First-principles data

* LuSbI6 [#5], +2% biaxial strain parallel to (001): RS-DDH calculated energy band gap 3.5 eV
* GaAl5N3As3 [#156]: HSEsol calculated energy band gap 0.0 eV
* lonsdaleite Si, +3% biaxial strain parallel to (10-10): LDA (remark: doubtful: the gap is so narrow that the bands may be crossed or inverted) calculated energy band gap 0.0 eV [observed: unstrained Si (4-layer polytype, P63/mmc): band gap = 1.2 eV (optical transmission)]
* Zn5Cu4 [#139], at 4 gigapascals: r2SCAN+D3(BJ) calculated energy band gap 0.0 eV
* BaTeSe2 [#99]: HSE03 calculated energy band gap 0.0 eV
* In5N2PAs2 [#44]: HSE06 calculated energy band gap 0.0 eV
* Sn2Pb3Si3 [#35], -1% biaxial strain parallel to (001): HSE06 calculated energy band gap 0.0 eV
* Hg3NBr3 [#6], lattice fixed to that of Hg3NI3: HSE06 calculated energy band gap 1.3 eV